First-principles data

At the DFT (PBEsol) level, SeZn (P6_3mc, No. 186) shows a density of 5.339 g cm⁻³, a mean nearest-neighbour distance of 2.442 Å, an a-axis length of 3.987 Å, a c lattice constant of 26.08 Å and a Se-site bond length averaged over the 4 nearest neighbours of 2.443 Å. As measured, SeZn (F-43m) has a density of 5.266 g/cm³.
At the GW (G0W0 from PBE) level, As2CaCd2 (P-3m1, No. 164) shows a computed energy gap of 0.8 eV.
According to WC, BiKTe2 (R-3m, No. 166) has a conduction-band effective mass of 0.14 m_0.
According to HSE06@PBE, BiClTe (P6_3mc, No. 186) (+1% equibiaxial strain in (0001)) has a computed Eg^dir of 1.621 eV. Experiment gives BiClTe (P63mc) a band gap of 0.77 eV (an absorption edge that doping may raise slightly, at 5 K, by infrared transmission, on thin flakes).
At the DFT (PBE) level, ordered MgSe0.8Te0.2 (I-4m2, No. 119) shows a computed energy gap of 1.9 eV.
According to DFT (PBE), Ti3AlN (Pm-3m) has a lowest optical-branch frequency at the BZ center (negative for an imaginary mode) of 143.7 cm⁻¹.
According to r2SCAN+rVV10, NbS2 (P-3m1) (on the lattice of PtS2) (remark: doubtful: it relaxed to a cell whose proportions differ from the given one's by over 8%) has a density of electronic states g(E) within roughly 0.2 eV on either side of the Fermi level of 0.826 states/eV per atom and a ⟨vF⟩ of 3.580 10⁵ m/s.
At the DFT (PBE) level, Al3As2Sb (I-4m2, No. 119) (+2% equibiaxial strain in (001)) (remark: doubtful) shows an average ε∞ of 10.86 and a directionally averaged long-wavelength refractive index of 3.295.
According to DFT (PBE), Zn4Sn2SiGeO12 (R3) has a conduction-band effective mass of 0.21 m_0.
According to PBE0, HfPtS4 (P2/m) has a computed Eg^dir of 2.552 eV.
At the EAM (force field) level, Al2Ni3Pt3 (Pmmm, No. 47) shows a K0 of 170 GPa.
According to HSE06@PBE, a sheet of Al6TeS2Se3 (remark: doubtful) has an EA of 3.5 eV.
At the DFT (PBEsol) level, defect chalcopyrite HgGa2Se4 (I-4) shows an atomic volume of 25 Å³/atom.
At the HSE06 hybrid DFT level, BiLi2O6P (R3, No. 146) shows a computed Eg^dir of 2.948 eV.
At the HSE06 hybrid DFT level, RuFeS4 (P2/m) shows a computed energy gap of 1.8 eV.
At the r2SCAN meta-GGA level, AlAsIn2Sb2 (P3m1, No. 156) ((0001)-plane biaxial strain: +3%, cell clamped out of plane) (remark: without LO-TO splitting) shows a maximum zone-center phonon frequency (no LO-TO splitting) of 303 cm⁻¹.